Within r2SCAN0, SbSeI in Pnma (on the r2SCAN+rVV10 structure) is found to have a calculated lowest direct bandgap of 2.85 eV.

BiSeI in Pnma (on the r2SCAN+rVV10 structure) was studied in evGW0, where its calculated lowest direct bandgap equals 2.44 eV. Experiment gives BiSeI (Pnma) a smallest direct gap of 1.39 eV (film, room-temperature photoluminescence peak).